Calculated properties

- cesium hexachloroantimonate(V) (space group R-3, rhombohedral): r²SCAN+D3(BJ)-ATM energy of formation -1.36 eV per atom
- GaVO4 (space group I-4): DFT-HSE06 lattice constant c 8.058 Å, density 2.458 g/cm³, mean distance to the nearest neighbour 1.712 Å, shortest distance from V to its first shell of neighbours 1.691 Å, longest distance from V to its first shell of neighbours 1.691 Å
- LaAlO3 (space group P63/mmc): DFT-HSE06 energy of formation -3.17 eV per atom [measured: LaAlO3 (perovskite, R-3c): formation enthalpy -1801.6 kJ/mol (298 K)]
- antifluorite magnesium silicide, biaxially strained by -2% in the (111) plane: DFT-r2SCAN lowest optical phonon at the zone centre (negative if imaginary) 273.0 cm⁻¹
- kesterite CZTSe: DFT (LDA) volume 22.1 Å³ per atom [measured: Cu2ZnSnSe4 (I-42m): volume 22.93 Å³/atom (diffraction)]
- AlB3As4 (space group R3m): DFT-r2SCAN volume 15.8 Å³ per atom
- CrHf2Mn3 (space group R-3m, rhombohedral): r²SCAN+rVV10 (remark: doubtful) net moment 0.58 μB per atom
- Cd5MgSTe5 (space group P3m1, trigonal): DFT-r2SCAN volume 33.3 Å³ per atom
- Al2AsInP2 (space group I-4m2, tetragonal), uniaxially strained by -2.4% along [110]: DFT-r2SCAN calculated smallest direct gap 2.075 eV
- O4SbSc (space group Cmmm, orthorhombic): DFT (LDA) (remark: without LO-TO splitting) top optical phonon 767 cm⁻¹
- zinc-blende gallium(III) nitride (space group F-43m, cubic): DFT (LDA) volume 11.2 Å³ per atom [measured: GaN (P63mc): volume 11.52 Å³/atom (diffraction)]
- Mn2O6Zr (space group P-31m, trigonal): DFT-HSE06 (remark: not the ground state) calculated band gap 3.54 eV